DFT results

Task: estimate the mBEEF result for wurtzite beryllium selenide.
Answer: volume 17.1 Å3/atom

Task: estimate the DFT-PBEsol result for monoclinic gallia (+1% uniaxial strain along [010]).
Answer: volume 10.6 Å3/atom
When unstrained Ga2O3 (C2/m) is measured, the volume is 10.44 Å³/atom (273 K, diffraction).

Q: What does BEEF-vdW give for tetragonal InGa6P7 (space group #119)?
A: The volume is 21.8 Å3/atom.

Task: estimate the modified Tersoff (force field) result for Si (space group Ia-3) (+0.5% biaxial strain in the (111) plane).
Answer: volume 18.2 Å3/atom
Measurements on unstrained Si (Ia-3) find a volume of 18.26 Å³/atom (diffraction).

Task: estimate the DFT (r2SCAN) result for rhombohedral Be5STe4 (space group #160) (-1% biaxial strain in the (10-10) plane).
Answer: volume 20.7 Å3/atom

Task: estimate the hybrid DFT (HSE06) result for ZnAl3 (space group Cmmm).
Answer: volume 16.1 Å3/atom

Q: What does DFT (r2SCAN) give for Ca6PtAg (space group Amm2)?
A: The volume is 32.4 Å3/atom.

Task: estimate the DFT (LDA) result for trigonal TiSnTe4 (space group #156) (-0.75% biaxial strain in the (0001) plane).
Answer: volume 27.3 Å3/atom